Computed values

Within PET-MAD-S 1.6 (machine-learned potential), HfZrC2 [P4/mmm, #123] (-2.4% uniaxial strain parallel to [001]) is found to have a lowest ω_opt(Γ) (< 0 if imaginary) of 169.9 cm⁻¹.

anti-Ruddlesden–Popper Ca4As2O [I4/mmm, #139] (-1% uniaxial strain parallel to [001]) was studied in HSE06@PBE, where its calculated minimum direct energy gap equals 2.373 eV.

Within PBE, InB2P3 [R3, #146] (biaxially strained by +1% in the (11-20) plane) is found to have a CBM effective mass of 0.40 m_0.

Within HSE06, KLaHf2O6 [Amm2] is found to have a calculated band gap of 5.10 eV.

ZrN [F-43m] was studied in LDA, where its volume per atom equals 14.7 Å³/atom. Experimentally, ZrN (Fm-3m) has a volume of 11.99 Å³/atom (diffraction).

Li3Zn [Fm-3m, #225] was studied in MACE-MPA-0 (machine-learned potential), where its lowest ω_opt(Γ) (< 0 if imaginary) equals 154.6 cm⁻¹.

Within MACE-MPA-0 (machine-learned potential), Sc3LaB [Pm-3m, #221] is found to have a volume per atom of 22.6 Å³/atom.

In4PAsSb2 [I-4] was studied in LDA, where its elastic tensor component C44 equals 33.94 GPa, its Voigt-Reuss-Hill Poisson ratio ν_VRH equals 0.298, its empirically estimated Vickers hardness equals 3.848 GPa, its longitudinal sound velocity v_l (polycrystalline) equals 3.958 km s⁻¹, its polycrystalline shear wave velocity equals 2.122 km s⁻¹ and its Debye characteristic temperature from elastic data equals 227.9 K.

Ba2ZrTiO6 [P4/mmm, #123] (-1% uniaxial strain parallel to [001]) was studied in r2SCAN, where its length of lattice vector a equals 5.798 Å, its unit cell dimension c equals 4.085 Å, its crystal density equals 6.163 g/cc, its average nearest-neighbor distance equals 2.184 Å, its minimum first-shell distance around Ba equals 2.895 Å and its maximum first-shell bond length around barium equals 2.899 Å.

Ag2CaH2Cl2 [P4/mmm, #123] was studied in r2SCAN+rVV10, where its heat of formation equals -0.46 eV atom⁻¹.

Within PBE, MoFeCuZn [P4mm] is found to have a magnetization M of 0.60 μ_B/atom.

YScSi2O7 [C2] was studied in PBEsol, where its hole eff. mass (directional harmonic avg.) equals 2.344 m_0.

ZrNb2V3N6 [P3m1, #156] (uniaxial [0001] strain of +2%, laterally clamped) was studied in PBE, where its electronic density of states near the Fermi level (within about 0.4 eV) equals 0.403 states/eV per atom, its elastic strain energy equals 7.171 meV atom⁻¹ and its uniaxial tensile stress (negative in compression) equals 11.84 GPa.

beta-Y2Si2O7 [C2/m] was studied in PBEsol, where its length of lattice vector a equals 6.854 Å, its b-axis length equals 8.966 Å, its unit cell dimension c equals 4.740 Å, its crystal density equals 4.030 g/cc, its average nearest-neighbor distance equals 1.746 Å and its interaxial angle β in the conventional cell equals 101.8 degrees. Experimentally, it has a = 6.873, b = 8.97, c = 4.718 Å (298 K, on the paper's own axes) and a density of 4.02 g/cm³ (β, theoretical (X-ray) density).

bcc Ru was studied in PBE, where its electronic density of states near the Fermi level (within about 0.2 eV) equals 2.041 states/eV per atom and its avg. Fermi velocity v_F equals 3.598 10⁵ m/s.

Within MACE-MPA-0 (machine-learned potential), GeSi5N8 [R-3m] is found to have a volume per atom of 8.7 Å³/atom.